DFT results

Compound & Space group & Functional & Result & experiment \\
\hline
Sr$_2$AgGe$_3$ & Fmmm & r²SCAN & σ$_{abs}$/V for a small spherical nanoparticle in water at λ = 400–700 nm 12 μm²/μm³; σ$_{abs}$/V for a small spherical nanoparticle in water at λ = 700–1350 nm 5.6 μm²/μm³ & - \\
Ca$_3$Ni$_4$Al$_4$ & I$\bar{4}$3m & r²SCAN & average Bader volume per Ca atom 14.3 Å3; average Bader volume per Ni atom 24.2 Å3; average Bader volume per Al atom 15.1 Å3 & - \\
MgMnGe & P4/nmm & r²SCAN & electric field gradient (EFG) V$_{zz}$ at magnesium nuclei -1.01 ×10²¹ V/m²; EFG asymmetry parameter η at the Mg site 0.00; absolute value of eQV_zz/h at the magnesium nucleus 4.84 MHz; maximum magnesium nuclear quadrupole resonance (NQR) frequency 1.45 MHz; electric field gradient (EFG) V$_{zz}$ at manganese nuclei 1.49 ×10²¹ V/m²; EFG asymmetry parameter η at the Mn site 0.00 & - \\
PdAg$_8$Au$_3$ & P2/m & r²SCAN & formation energy per atom -0.1 eV per atom & - \\
HfFeCoSi2 & I-4m2 & r²SCAN & free-carrier plasma energy without interband screening 4.18 eV; minimum principal-axis bare plasma energy ħω_p,min 3.66 eV; lowest plasmon frequency 20.02 eV; solar absorptance at zero transmittance 47 %; VLT (10 nm film) 34 %; spectral width of the hyperbolic regime 0.00 eV & - \\
Ni$_5$GaSi & P4/mmm & r²SCAN & lightness (L*) 83; CIELAB a* (+ red, − green) 0.00; b* value 9; CIE 1976 a,b chroma 9 & - \\
MnRh$_{14}$Ir & P4/mmm & r²SCAN & N(E$_F$) 1.08 per eV per atom & - \\
SrBi$_{15}$Ti$_{12}$O$_{48}$ & P1 & HSE & maximum absolute site-projected moment within O spheres 0.21 μ_B & - \\
Al$_2$SbO$_6$ & P4$_2$/mnm & r²SCAN & electric field gradient (EFG) V$_{zz}$ at aluminum nuclei -0.58 ×10²¹ V/m²; EFG asymmetry parameter η at the Al site 0.28; absolute value of eQV_zz/h at the aluminum nucleus 2.04 MHz; maximum aluminum nuclear quadrupole resonance (NQR) frequency 0.604 MHz; electric field gradient (EFG) V$_{zz}$ at antimony nuclei 4.25 ×10²¹ V/m²; EFG asymmetry parameter η at the Sb site 0.45 & - \\
FeSiP$_3$O$_{11}$ & R$\bar{3}$c & r2SCAN+U & G-modulus 39.6 GPa; Young's modulus E 95.2 GPa; transverse contraction ratio 0.20; density 2.99 g/cc; K 50.7 GPa; universal anisotropic index 0.85 & - \\
Pt2Ag6Au & C2/m & r²SCAN & free-carrier plasma energy without interband screening 6.20 eV; minimum principal-axis bare plasma energy ħω_p,min 5.99 eV; plasmonic quality factor −ε$_1$/ε$_2$ at 633 nm 0.70; solar absorptance at zero transmittance 30 %; VLT (10 nm film) 34 %; spectral width of the hyperbolic regime 0.00 eV & - \\
SrCdMn$_2$F$_8$ & Cmmm & r2SCAN+U & minimum Mn–F interatomic distance 2.08 angstrom; minimum Cd–F interatomic distance 2.22 angstrom; minimum Sr–F interatomic distance 2.37 angstrom & - \\
CuTaSe$_3$ & Pnma & r²SCAN & electron effective mass along b 0.46 m_e; conduction-band effective mass along a 2.1 m_e; conduction-band effective mass along c 6.1 m_e & - \\
Zr$_3$PdPtAuZn$_3$ & P$\bar{6}$ & r²SCAN & bulk modulus K 143 GPa & - \\
Rh$_2$PtAl & Cmmm & r²SCAN & N(E$_F$) 0.70 per eV per atom & - \\
Y$_2$NiSn$_4$ & Amm2 & r²SCAN & free-carrier plasma frequency 3.98 eV; r.m.s. Fermi speed 6.33 ×10⁵ m/s; interconnect figure of merit ρλ 20.8 ×10⁻¹⁶ Ω m²; lowest Drude plasma frequency 2.88 eV; maximum Drude plasma frequency 4.60 eV; resistivity scaling figure of merit ρλ for the best axis 15.9 ×10⁻¹⁶ Ω m² & - \\
K$_3$Na$_2$InO$_4$ & P2$_1$/c & r2SCAN + spin-orbit coupling & magnitude of the valence-band spin splitting 0.00 meV; VB spin-splitting coefficient α 0.00 eV Å; CB spin splitting 0.00 meV; spin-splitting parameter α of the conduction band 0.00 eV Å & - \\
CsAu$_2$AsS$_4$ & I222 & r2SCAN+rVV10 & As 4p electron count per atom (filled states) 2.7; S 3p electron count per atom (filled states) 4.6; DOS-weighted average of E − E$_{VBM}$ over occupied S 3p states -2.94 eV & - \\
NaIn$_2$GaF$_6$ & Fm$\bar{3}$m & r²SCAN & average electron effective mass 0.48 m_e & - \\
K$_2$W$_3$O$_9$(TeO$_3$) & P2$_1$/c & r²SCAN & minimum W–O interatomic distance 1.74 angstrom; minimum Te–O interatomic distance 1.86 angstrom; minimum K–O interatomic distance 2.60 angstrom & - \\
La$_2$PtCu & Pmc2$_1$ & r²SCAN & real part of the relative permittivity at 633 nm -2.8; imaginary part of the dielectric function at 633 nm 14 & - \\
yttrium tantalate & Cmc2$_1$ & r²SCAN & average electron effective mass 1.60 m_e & - \\
C$_{12}$H$_{20}$N$_2$O$_2$ & C2/c & r2SCAN+rVV10 & N$_v$ at 300 K 1.2e+21 cm⁻³; valence-band separation E$_{v1}$ − E$_{v2}$ within the VBM spin channel 0.00 eV; separation of the valence-band edges of the two spin channels 1.24 eV & - \\
Ni15In4Si & P4/mmm & r²SCAN & Ni 3d electron count per atom (filled states) 8.9; nickel 3d band centre (filled states only, Fermi level at zero) -1.82 eV; In 5s electron count per atom (filled states) 1.3; indium 5s band centre (filled states only, Fermi level at zero) -6.69 eV; In 5p electron count per atom (filled states) 2.5; indium 5p band centre (filled states only, Fermi level at zero) -4.07 eV & - \\
sodium tetraselenide & I$\bar{4}$2d & r2SCAN+rVV10 & Se–Se nearest-neighbor distance 2.37 angstrom; minimum Na–Se interatomic distance 2.90 angstrom & - \\
Ni$_2$TiGa & P6$_3$/mmc & r²SCAN & atomic volume 13 Å³/atom & Ni2TiGa (Fm-3m): volume = 12.71 Å³/atom (diffraction) \\
HfZr$_8$ & P6/mmm & r²SCAN & G-modulus 53.9 GPa; Young's modulus E 137 GPa; transverse contraction ratio 0.27; density 7.29 g/cc; K 99.4 GPa; universal anisotropic index 0.29 & - \\
Y4CoGa & C2/c & r²SCAN & largest on-site spin moment (sphere-integrated) 1.20 μ_B & - \\
La$_2$Ni$_{12}$Si$_7$ & P$\bar{6}$ & r²SCAN & Si 3p electron count per atom (filled states) 3.1; silicon 3p band centre (filled states only, Fermi level at zero) -4.04 eV & - \\
Pd5Cu2Te & I4/mmm & r²SCAN & average Bader charge of Pd -0.17 e; average Bader charge of Cu 0.28 e; average Bader charge of Te 0.29 e & - \\
TaCo2Zn & Fm-3m & r²SCAN & σ$_{abs}$/V for a small spherical nanoparticle in water at λ = 400–700 nm 8.4 μm²/μm³; σ$_{abs}$/V for a small spherical nanoparticle in water at λ = 700–1350 nm 4.1 μm²/μm³ & - \\
SrCuAu$_2$ & R$\bar{3}$m & r²SCAN & optical reflectivity R at 450 nm 48 %; optical reflectivity R at 550 nm 53 %; optical reflectivity R at 633 nm 65 %; optical reflectivity R at 650 nm 67 % & - \\